Calculations on Cr₂CO (space group P-6m2, no. 187) with DFT (PBE) (remark: doubtful) yield an E_f of -0.6 eV/atom. With DFT (PBE), we obtain for Hf2Zr2CN3 (space group Cmmm) an E_f of -1.6 eV/atom. Calculations on a neutral S-site vacancy (3-fold site) in a sheet of titanium sulfide TiS₃ (32-atom supercell, S-rich conditions) with SevenNet-0+D3(BJ) (machine-learned potential) yield a defect formation energy of 0.6 eV. With HSE06 hybrid DFT, we obtain for Pb₆Sn₂Se₅Te₂S (space group Pm, no. 6) a computed bandgap energy of 0.6 eV. Calculations on the tungsten molybdenum carbide W₂MoC₃ (space group Cm, no. 8) with DFT (PBE) (remark: doubtful: it includes the strain energy of another functional's geometry) yield an E_f of -0.2 eV/atom. With r2SCAN meta-GGA, we obtain for the lanthanum vanadium oxide La₃VO₆ (space group P-62m, no. 189) a total magnetic moment per atom of 0.2 μB/atom. Calculations on Li₃PSe₄ (space group I-42m, no. 121) with DFT (PBE) yield a bulk modulus B of 28 GPa. With DFT (PBEsol), we obtain for the (11-20) facet of lanthanum nickel silicide LaNi₂Si (space group R-3m, no. 166) (6.0 Å thick film) a workfunction of 3.7 eV. With DFT-LDA, we obtain for the hafnium tin oxide HfSnO₄ (space group Cmmm, no. 65) (biaxially strained by +3% in the (001) plane (tetragonal {001})) a computed widest DOS gap near the Fermi level E_F of 1.994 eV and a computed energy gap between occupied and unoccupied states of 1.994 eV. Calculations on Ge₂SSe (space group Pmc2₁, no. 26) with DFT-LDA yield an average volume per atom of 21 Å³/atom. With HSE06 hybrid DFT, we obtain for the (11-20) facet of SnMgCS (space group R3m, no. 160) (3.8 Å thick film) a CBM depth below vacuum of 4.0 eV. Calculations on the (110) surface of AuCuAl4 (space group Cmme) (4.4 Å film) with r2SCAN meta-GGA (remark: doubtful: it includes the strain energy of another functional's geometry) yield a specific surface energy of 1.0 J/m². Calculations on P substituting for Si (site 4 of 5) in Sn3Si5 (space group P3m1) (1 in 20) with LAK (remark: doubtful: it includes the strain energy of another functional's geometry) yield a substitutional energy of 0.0 eV. Calculations on the hafnium zirconium oxide HfZrO₄ (space group I4₁/a, no. 88) with r2SCAN meta-GGA yield a unit-cell parameter a of 5.066 Å and a unit cell dimension c of 10.40 Å. With DFT (PBE), we obtain for NiPtGeSi (space group P2₁, no. 4) an E_f of -0.3 eV/atom. With DFT (PBEsol), we obtain for the (110) facet of chromium tantalum oxide CrTaO₄ (space group I4₁md, no. 109) (9.3 Å thick film) a computed bandgap energy of 0.8 eV. Experiment gives bulk CrTaO4 (alloy, P42/mnm) a band gap of 2.82 eV (UV-vis diffuse reflectance). Calculations on the (110) facet of intermetallic MnCoPd₂ (space group Pmmm, no. 47) (4.4 Å thick film) with r2SCAN meta-GGA yield a computed bandgap energy of 0.0 eV. Calculations on a freestanding sheet of Ge₂SeTe (space group P2₁/m, no. 11) (thickness 1 layer) with rev-vdW-DF2 yield a ⟨d_NN⟩ of 2.649 Å, a thickness d from the bottommost to the topmost atom of 8.798 Å, a unit-cell parameter a of 4.076 Å and a unit-cell parameter b of 4.298 Å. With optB88-vdW, we obtain for the (11-20) surface of InGaPSb (space group R3m) (8.4 Å film) a CBM depth below vacuum of 3.9 eV. Calculations on a neutral Cd-site vacancy (next to 3 S and 1 Se) in Cd₂SSe (space group R3m, no. 160) (28-atom supercell) with DFT (PBEsol) yield an avg. 1NN radial relaxation around the defect (+ outward, − inward) of -0.101 Å and a greatest distance moved by any host atom of 0.240 Å. Calculations on substitutional Ti on the Nb site in niobium arsenide NbAs₂ (space group I4/mmm, no. 139) (20% Ti doping) with DFT-LDA yield an average DOS within approximately ±0.4 eV of the Fermi level of 0.506 states/eV per atom. Calculations on a neutral Nb-site vacancy in niobium oxide NbO (space group Pm-3m, no. 221) (24-atom supercell, O-rich conditions) with DFT (PBEsol) yield a defect formation energy of -2.2 eV. With DFT (PBEsol), we obtain for the (110) facet of rutile TiO₂ (space group P4₂/mnm, no. 136) (6.5 Å thick film) a CBM depth below vacuum of 5.1 eV. In the lab, TiO2 (rutile, P42/mnm) shows an electron affinity of 3.9 eV (approximate). With DFT (PBE), we obtain for rock-salt TiN (space group Fm-3m) an average DOS within approximately ±0.2 eV of the Fermi level of 0.425 states/eV per atom and a mean Fermi speed of 7.023 10⁵ m/s.